DFT results

| Crystal | Space group | Case | Functional | Remark | Theoretical bandgap [eV] | observed |
|---|---|---|---|---|---|---|
| Heusler TiFe2Si | - | (110) slab, 8.0 Å film | DFT-LDA | - | 0.00 | TiFe2Si (full Heusler L2_1, Fm-3m): band gap = 0.4 eV (film, 300 K, optical absorption) |
| ZnSe | Pmmn, no. 59 | (100) slab, 6.0 Å film | HSE | - | 2.89 | bulk ZnSe (phase not stated): band gap = 2.7 eV (300 K, direct; zincblende and wurtzite not distinguished) |
| Sc4C2STe | Amm2 | - | GGA-PBEsol | - | 0.00 | - |
| SrPdAuSi2 | I-4m2, no. 119 | (100) slab, 4.3 Å film | HSE | - | 0.00 | - |
| Ir3Co | R-3m, no. 166 | (11-20) slab, 8.0 Å film | HSE | - | 0.00 | - |
| Ru4Co | - | (0001)-cut slab, about 11 Å thick ({111} on the underlying cubic axes), with Fe for the outermost Ru | HSE | - | 0.00 | - |
| Sr3IrN3 | P6_3/m, no. 176 | (0001) slab, 13.1 Å film | HSE | - | 0.00 | - |
| Pt3Pd | P6_3/mmc, no. 194 | (0001) slab, 4.6 Å film | v2-sregTM | - | 0.00 | - |
| CaMnOS | Cmc21 | - | PBEsol+DMFT | not the ground state | 3.20 | - |
| Rh2NiIn3 | P-3m1, no. 164 | (10-10) slab, 3.9 Å film | WC | - | 0.00 | - |
| LaTaSi3 | P63/mmc | (11-20) surface, 6.2 Å film | HSEsol+SOC | - | 0.00 | - |
| Fr2RbSb | P6_3/mmc, no. 194 | (0001) slab, 6.0 Å film | HSE | - | 0.54 | - |
| Nb4MoGe3 | I4/mcm, no. 140 | (101) slab, 9.0 Å film | r²SCAN | - | 0.00 | - |
| Na2Li2HfO4 | P-1, no. 2 | - | AM05 | - | 3.53 | - |
| Ta4Nb4Cr12CoNi3 | C2/m, no. 12 | - | r²SCAN | - | 0.00 | - |
| Cd5HgSe6 | P31m, no. 157 | - | r²SCAN | - | 0.77 | - |
| CeCoGeH | - | (100)-cut slab, about 10 Å thick, with Y for the outermost Ce | HSE | - | 0.00 | - |
| Ta4RhGa | I422, no. 97 | - | HSE | - | 0.00 | - |
| U2SO3Cl4 | R3m, no. 160 | - | HSE06+D3(BJ) | - | 3.11 | - |
| MgIrZn | I4mm, no. 107 | (110) slab, 4.4 Å film | HSE | - | 0.00 | - |
| TaW6 | - | (10-10)-cut slab, about 10 Å thick ({541} on the underlying cubic axes), with Mo for the outermost W | HSE | - | 0.00 | - |
| CsRbK2Pt2Te4 | C2 | - | r²SCAN | - | 1.16 | - |
| AgBO2 | C2/c, no. 15 | - | HSE12 | - | 3.73 | - |
| CaPdPtGe2 | I-4m2, no. 119 | (100) slab, 6.4 Å film | optB88-vdW | - | 0.00 | - |
| CaYCu2Ge2 | P-3m1, no. 164 | (11-20) slab, 6.3 Å film | WC | - | 0.00 | - |
| Nb5In | P4/mmm, no. 123 | (110) slab, 7.2 Å film | HSEsol+SOC | - | 0.00 | - |
| Au5CuSn6 | P-31m | (10-10) surface, 6.4 Å film | HSE | - | 0.00 | - |
| TaWMo2 | Imm2, no. 44 | (010) slab, 6.7 Å film | HSE | - | 0.00 | - |
| Zr4CoPt | I422, no. 97 | (100) slab, 13.0 Å film | r²SCAN | - | 0.00 | - |
| Pd8SnAs2 | P-1 | (100) surface, 13.4 Å film | HSE | - | 0.00 | - |
| ordered Mg0.2Cd0.8S | I-4m2, no. 119 | (100) slab, 8.2 Å film | HSE | - | 2.85 | - |
| Rh2AsBi | P2_1/c, no. 14 | (010) slab, 9.8 Å film | HSE | - | 0.00 | - |